K2W(O2)4 (R-3c): calculated and measured properties

Volume. Calculations give 14.91 Å³/atom with r²SCAN and 14.9 Å³/atom with r2SCANh. Experiment gives 14.92 Å³/atom (diffraction).